CrMn3Pd12 (No. 123); r2SCAN meta-GGA; volume 14.8 Å³/atom
SrAuTeO6 (No. 5); r2SCAN meta-GGA; volume 14.7 Å³/atom
Sr6V9O2S22 (No. 2); r2SCAN meta-GGA; volume 20.6 Å³/atom; vs observed: Sr6V9O2S22 (R-3): volume = 20.01 Å³/atom (diffraction)
CoPtAl2 (No. 123); r2SCAN meta-GGA; volume 12.9 Å³/atom
Rb4TlF5 (No. 79); r2SCAN meta-GGA; volume 22.2 Å³/atom
Li2CaRuCl8 (No. 2); r2SCAN+rVV10; volume 23.2 Å³/atom
K2PbSnCl6 (No. 146); r2SCAN+rVV10; volume 31.4 Å³/atom
Cs2UF6 (P-3m1); r2SCAN+U; volume 21.0 Å³/atom